Calculated properties

DFT (r2SCAN) predicts that SrCaTi2O6 (Pmm2) (remark: doubtful: it includes the strain energy of another functional's geometry) has a heat of formation of -3.46 eV atom⁻¹. DFT (PBE) predicts that HfZr3O8 (I-42m) (uniaxial strain ε = +1.5% along [001]) has an effective mass of electrons of 0.88 m0. DFT (PBEsol) predicts that PbSn3S8 (Cmmm) has a density of electronic states g(E) within roughly 0.4 eV on either side of the Fermi level of 0.256 states/eV per atom. GW (G₀W₀@PBE) gives CaCN2 (R-3m) (under +4.5% shear between [0001] and [1-100]) a calculated bandgap of 5.43 eV. MACE-MPA-0 (machine-learned potential) gives Pb2ZrSnO6 (P4mm) (remark: without LO-TO splitting) a highest phonon wavenumber at q = 0 (without LO–TO splitting) of 695 cm-1. DFT (LDA) gives Pb2ScNbO6 (P4/mmm) (remark: doubtful) an effective mass of electrons of 0.44 m0. DFT (PBEsol) gives PtSn4 (Ccce) (uniaxial strain ε = -1.5% along [001]) an average volume per atom of 23.3 Å³ per atom. Measurements on unstrained PtSn4 (Ccce) find a volume of 23.39 Å³/atom (diffraction). DFT (PBEsol) predicts that Ba2SnTiO6 (Fm-3m) (uniaxial strain ε = +2% along [001]) has an average volume per atom of 13.5 Å³ per atom. AM05 predicts that LaLuO3 (P3m1) (uniaxial strain ε = +0.8% along [0001]) has a strain energy per atom of 0.290 meV atom⁻¹ and a uniaxial stress σ (positive in tension) of 0.876 GPa. DFT (r2SCAN) gives rutile HfO2 a density of 9.273 g/cm3, a mean nearest-neighbour (NN) spacing of 2.087 Å, a lattice constant a of 4.838 Å, a unit-cell edge length c of 3.220 Å and an average distance from the Hf site to its 6 nearest neighbors of 2.090 Å. Experiment gives HfO2 (phase not stated) a density of 10.1 g/cm³. PET-OMAD-S+D3(BJ) (machine-learned potential) gives InSbSe3 (R3m) a single-crystal elastic constant C44 of 21.71 GPa and a ν_H of 0.311. HSE06@PBE predicts that BaSrF4 (Pmn21) has a calculated bandgap of 8.92 eV. DFT (r2SCAN) predicts that Mn3Ge (P63/mmc) (remark: doubtful) has an average volume per atom of 14.2 Å³ per atom. DFT (PBEsol) gives CuCoPtNi (Pmmm) a density of 13.08 g/cm3, a mean nearest-neighbour (NN) spacing of 2.556 Å, a lattice constant a of 3.584 Å, a unit-cell parameter b of 3.645 Å, a unit-cell edge length c of 3.656 Å and an average distance from the Cu site to its 12 nearest neighbors of 2.566 Å. DFT (PBE) predicts that MgCdZnO3 (Cm) (-1.5% (001) biaxial strain) has a first-shell Zn bond distance (max.) of 2.030 Å and a lattice strain perpendicular to the (001) planes of 1.558 %. DFT (PBEsol) gives TiNiSi2 (P4/mmm) a lowest zone-center optical phonon frequency (negative if imaginary) of 59.85 cm-1.